At the HSE level, Ca6FeN5 (Pbcm) shows a calculated minimum direct band gap of 1.62 eV.

According to HSE, Rb4KTlCd2Ga2Se8 (Pc) has a calculated minimum direct band gap of 2.64 eV, a density ρ of 4.42 g cm⁻³ and an energy relative to competing phases of 1 meV/atom.

In experiments on CdTiO3 (Pnma), the band gap is 2.8 eV (powder, diffuse reflectance) and the density is 6.5 g/cm³ (orthorhombic, 298 K). According to r²SCANh, CdTiO3 (Pnma) has a calculated minimum direct band gap of 3.48 eV, a calculated E_g^SOC of 3.47 eV, a density ρ of 6.36 g cm⁻³ and an energy relative to competing phases of 28 meV/atom.

Experiment gives YOF (R-3m) a band gap of 7.2 eV (powder). At the HSE level, trigonal YOF shows a calculated minimum direct band gap of 6.64 eV.

According to r²SCANh, Bi4W2O11Te (P2/c) has a calculated minimum direct band gap of 1.39 eV, a density ρ of 9.01 g cm⁻³ and an energy relative to competing phases of 40 meV/atom.

At the HSE level, KAgTa2Si4O14 (P21) shows a calculated minimum direct band gap of 5.47 eV and a calculated E_g^SOC of 5.45 eV.

According to HSE, GaGeTe (R-3m) has a calculated minimum direct band gap of 0.90 eV and a calculated E_g^SOC of 0.81 eV.

According to HSE, Tl2LuSc5Te10 (C2/m) has a calculated minimum direct band gap of 1.27 eV, a calculated E_g^SOC of 0.89 eV, a density ρ of 5.76 g cm⁻³ and an energy relative to competing phases of 6 meV/atom.

According to r²SCAN+U, HgHfV2O8 (I-4) has a calculated minimum direct band gap of 2.35 eV.

At the HSE level, HfOBr2 (Immm) shows a calculated minimum direct band gap of 3.54 eV.

At the HSE level, Ba4SrCo2N4 (P21/c) shows a calculated minimum direct band gap of 0.95 eV.

According to HSE, CdGaSbS (Pmn21) has a calculated minimum direct band gap of 1.00 eV.

In the lab, GaN (wurtzite, P63mc) shows a band gap of 3.4 eV (optical). According to HSE, GaN (P4/nmm) has a calculated minimum direct band gap of 2.35 eV.

According to HSE, ZnSn2Te (R3m) has a calculated minimum direct band gap of 0.62 eV, a density ρ of 5.48 g cm⁻³ and an energy relative to competing phases of 118 meV/atom.

In experiments on Be2SiO4 (R-3), the band gap is 8.5 eV (single crystal, 300 K, estimate from VUV reflection and luminescence excitation spectra). At the HSE level, Be2SiO4 (I-42d) shows a calculated minimum direct band gap of 8.11 eV.

At the r²SCAN+U level, Na2NiSnO4 (C2/m) shows a calculated minimum direct band gap of 2.51 eV.